DFT results

HSE06@PBE predicts that ordered In1.5Ga0.5O3 (space group R3, No. 146) has a computed smallest valence-to-conduction band gap at the same k-point of 2.981 eV.

GGA-PBEsol predicts that CSi5 (space group I-4m2, No. 119) (remark: doubtful) has a density of states within about 0.2 eV of the Fermi energy of 0.067 states/eV per atom.

PET-OMAD-S (machine-learned potential) predicts that KOs2O6 (space group Fd-3m, No. 227) has a cell volume per atom of 14.3 Å3/atom. Measurements on KOs2O6 (Fd-3m) find a volume of 14.25 Å³/atom (diffraction).

GFN1-xTB (tight binding) gives B2NP (space group Amm2) an electron effective mass of 0.56 m_e.

r²SCAN gives VO2 (space group Pnnm, No. 58) (on the lattice of MnO2) a density of states within about 0.2 eV of the Fermi energy of 0.687 states/eV per atom and a maximum site-projected spin moment of 0.689 μB.

r²SCAN predicts that In4Al2As5Sb (space group Cm, No. 8) (+2% biaxial strain in the (100) plane, other dimensions held) has a strain-induced change in total energy of 9.420 meV per atom and a mean in-plane normal stress in the tension-positive convention of 2.647 GPa.

WC gives NiAgCu2 (space group P-3m1, No. 164) (remark: doubtful) a maximum site-projected spin moment of 0.234 μB.

GGA-PBE predicts that ordered ZnZr0.5Ti0.5O3 (space group C2/m, No. 12) (+2% biaxial strain in the (001) plane) (remark: doubtful) has a hole effective mass (harmonic mean over directions) of 1.940 m_e.

rev-vdW-DF2 predicts that Nb2TiPdSi4 (space group Pm, No. 6) has an E_form of -0.46 eV/atom.

PW91 gives KCaI3 (space group P4/mbm, No. 127) (remark: without LO-TO splitting) a highest phonon wavenumber at q = 0 (without LO–TO splitting) of 177 cm^-1.

HSE06@PBE predicts that chalcopyrite In0.5Ga0.5P (+1.5% biaxial strain in the (001) plane) has a computed smallest valence-to-conduction band gap at the same k-point of 1.729 eV. Experimentally, unstrained In0.5Ga0.5P (alloy, F-43m) has a band gap of 1.98 eV.

r2SCAN+D3(BJ) gives K2SrH2Br2 (space group P4/mmm, No. 123) a cell volume per atom of 31.8 Å3/atom.

GGA-PBEsol gives ordered Ba0.5Sr0.5Zr0.5Ti0.5O3 (space group Pmm2, No. 25) (+4.5% biaxial strain in the (001) plane) an electron effective mass of 1.42 m_e.

SevenNet-l3i5 (machine-learned potential) predicts that CdCuO2 (space group P4/mmm, No. 123) (remark: without LO-TO splitting) has a highest phonon wavenumber at q = 0 (without LO–TO splitting) of 584 cm^-1.

GGA-PBE predicts that a sheet of ScNbN2Br2 (remark: doubtful) has an ionisation energy of 6.88 eV.

PET-OMat-S (machine-learned potential) predicts that Ta2Nb3N5 (space group P-6m2) has a polycrystalline shear modulus in the Voigt-Reuss-Hill approximation of 218.6 GPa, a VRH Young's modulus of 537.0 GPa, a C11 of 611.3 GPa, a C12 of 191.5 GPa, a C13 of 148.5 GPa and a C33 of 772.7 GPa.